First-principles data

Within rVV10, bismuthinite (Bi$_2$S$_3$) (space group Pnma) is found to have a V/N of 26.0 Å³ per atom. In the lab, it shows a volume of 25.35 Å³/atom (diffraction).
orthorhombic GeS (space group Pnma) was studied in r2SCAN+rVV10, where its V/N equals 21.1 Å³ per atom. In the lab, it shows a volume of 20.48 Å³/atom (diffraction).
Within revPBE+D3, KV$_2$O$_4$(IO$_3$)$_3$ (space group Ima2) is found to have a V/N of 15.1 Å³ per atom. In the lab, KV2O4(IO3)3 (Ima2) shows a volume of 15.30 Å³/atom (293 K, diffraction).
Within DFT (r2SCAN), Fe$_2$As (space group P4/nmm) is found to have a V/N of 14.0 Å³ per atom. In the lab, Fe2As (P4/nmm) shows a volume of 13.10 Å³/atom (diffraction).
Within vdW-DF3-opt2, kyawthuite (BiSbO$_4$) (space group C2/c) is found to have a V/N of 13.2 Å³ per atom. Experimentally, it has a volume of 12.86 Å³/atom (293 K, diffraction).
Within BEEF-vdW, half-Heusler ZrNiSn (space group F-43m) is found to have a V/N of 19.6 Å³ per atom. In the lab, it shows a volume of 18.91 Å³/atom (diffraction).
Within r2SCAN, at 300 K with vibrations, BaMgF$_4$ (space group Cmc2$_1$) is found to have a V/N of 14.8 Å³ per atom. As measured, it has a volume of 14.47 Å³/atom (150 K, diffraction).
Within r2SCANh, VAu$_2$ (space group Cmcm) is found to have a V/N of 16.8 Å³ per atom. In experiments on VAu2 (Cmcm), the volume is 15.93 Å³/atom (diffraction).
alpha-Zn3P2 (space group P42/nmc) was studied in r2SCAN-L, where its V/N equals 18.4 Å³ per atom. In experiments on it, the volume is 18.59 Å³/atom (diffraction).
Within DFT (r2SCAN), Cs$_2$CO$_3$ (space group P2$_1$/c) is found to have a V/N of 21.6 Å³ per atom. Experimentally, it has a volume of 21.21 Å³/atom (diffraction).
Within AFQMC, rocksalt KI (geometry from r2SCAN plus rVV10 nonlocal correlation) (remark: in a supercell of 8 atoms, carried to the infinite crystal by the RPA) is found to have a V/N of 42.7 Å³ per atom. Experimentally, it has a volume of 44.09 Å³/atom (diffraction).
Within DFT (LDA), rock-salt KCl (space group Fm-3m) is found to have a V/N of 28.1 Å³ per atom. As measured, it has a volume of 31.08 Å³/atom (298 K, diffraction).
C40 CrSi$_2$ (space group P6$_2$22) was studied in BEEF-vdW, where its V/N equals 11.8 Å³ per atom. In the lab, it shows a volume of 12.02 Å³/atom (diffraction).
Tl$_2$TeBr$_6$ (space group P4/mnc) was studied in r2SCAN+rVV10, where its V/N equals 32.4 Å³ per atom. Measurements on it find a volume of 33.10 Å³/atom (diffraction).
Within revTPSS, cubic pyrochlore Cd$_2$Re$_2$O$_7$ is found to have a V/N of 12.2 Å³ per atom. When it is measured, the volume is 12.13 Å³/atom (diffraction).
Zr$_2$Ga (space group I4/mcm) was studied in PBE0, where its V/N equals 20.3 Å³ per atom. In experiments on it, the volume is 20.39 Å³/atom (diffraction).
KB$_6$ (space group Pm-3m) was studied in AM05, where its V/N equals 10.6 Å³ per atom.
Within rVV10, Sr(OH)$_2$ (space group Pnma) is found to have a V/N of 11.8 Å³ per atom.
Within DFT-PBE, alpha-MoSi2 (space group I4/mmm) is found to have a V/N of 13.6 Å³ per atom. Measurements on it find a volume of 13.42 Å³/atom (diffraction).
alpha-Sr$_3$(PO$_4$)$_2$ (space group R-3m) was studied in DFT (LDA), where its V/N equals 12.1 Å³ per atom. Experimentally, it has a volume of 12.69 Å³/atom (diffraction).
Within rev-vdW-DF2, Ba$_5$In$_4$Te$_4$S$_7$ (space group Imm2) is found to have a V/N of 31.6 Å³ per atom. As measured, it has a volume of 31.43 Å³/atom (293 K, diffraction).
Cu2ZnSnSe4 (space group I-42m) was studied in BEEF-vdW, where its V/N equals 24.6 Å³ per atom. In the lab, it shows a volume of 22.93 Å³/atom (diffraction).
Within r2SCAN+rVV10, cubic BaTiO$_3$ is found to have a V/N of 12.6 Å³ per atom. Measurements on it find a volume of 13.61 Å³/atom (diffraction).
PrH2 (space group Fm-3m) was studied in vdW-DF3-opt2, where its V/N equals 14.1 Å³ per atom. In the lab, PrH2 (Fm-3m) shows a volume of 13.80 Å³/atom (diffraction).